First-principles data

When galena (PbS) (No. 225) ((110) plane strained biaxially by +0.5%) is calculated with r2SCAN, the calculated minimum direct energy gap is 0.718 eV. Measurements on unstrained PbS (rocksalt, Fm-3m) find a smallest direct gap of 0.41 eV (300 K, direct).
We ran PET-OMat-S (machine-learned potential) on Co1 Ir5 Si3 (No. 119) and found that its average volume per atom is 14.7 Å³ per atom.
We ran r2SCAN on Au2 Mg1 Y1 (No. 123) and found that its enthalpy of formation is -0.77 eV atom⁻¹.
When SrNi2P2 (I4/mmm) (-1.2% biaxial strain in the (110) plane) is calculated with HSE06, the average DOS within approximately ±0.2 eV of the Fermi level is 0.423 states/eV per atom, the strain-induced change in total energy is 1.691 meV atom⁻¹ and the average in-plane normal stress (+ tensile, − compressive) is -1.342 GPa.
When C18H12N4 (No. 2) (at a pressure of 0.5 GPa) is calculated with PET-OMAD-S+D3(BJ) (machine-learned potential), the average volume per atom is 9.8 Å³ per atom. In the lab, C18H12N4 (P-1) at ambient pressure shows a volume of 11.19 Å³/atom (295 K, diffraction).
When ordered Hf0.25Zr0.75CoPtIn (No. 215) (↑↑↓↓) is calculated with HISS (remark: doubtful), the energy referenced to the solution from a parallel initial spin alignment is 5.457 meV per Co atom.
When Cr3Te2Se2 (C2/m) is calculated with r2SCAN+rVV10, the enthalpy of formation is -0.58 eV atom⁻¹.
We ran r2SCAN on Ag1 Cd2 Ga1 Se4 (No. 8) ((010) plane strained biaxially by -1%) (remark: doubtful: the gap is so narrow that the bands may be crossed or inverted) and found that its calculated band gap is 0.13 eV. Measurements on unstrained Ag1 Cd2 Ga1 Se4 (Pmn21) find a band gap of 1.7 eV (293 K, optical absorption edge).
When Al2 La1 Y1 (No. 123) is calculated with HSE06, the calculated band gap is 0.00 eV.
We ran PBEsol on Co2 Cu13 (No. 12) and found that its enthalpy of formation is 0.09 eV atom⁻¹.
We ran HSE06 on ordered Sn0.3Ge0.4Si0.3 (No. 44) ((001) plane strained biaxially by +1.5%) and found that its calculated band gap is 0.52 eV.
When NpOSe (P4/nmm) (+0.8% uniaxial strain along [100]) is calculated with TASK, the net magnetization is 1.00 μ_B/atom.
We ran HSE06 on Cd1 Fe2 O4 (No. 74) (lattice fixed to that of MgFe2O4) (remark: doubtful: two programs disagree under PBEsol) and found that its average nearest-neighbor distance ⟨dNN⟩ is 1.894 angstrom.
When Co4 Nb2 Si3 (No. 164) is calculated with r2SCAN (remark: doubtful: a missing or small moment may come from starting with too little spin, or none), the enthalpy of formation is -0.14 eV atom⁻¹.
We ran r2SCAN on Cs2ZrClBr5 (I4mm) (remark: doubtful) and found that its harmonic mean of the directional hole effective masses is 1.353 m_e.
We ran MS0 on Bi1 Rh1 Se1 (No. 198) (+3% (111) biaxial strain, out-of-plane dimension fixed) and found that its calculated minimum direct energy gap is 0.810 eV.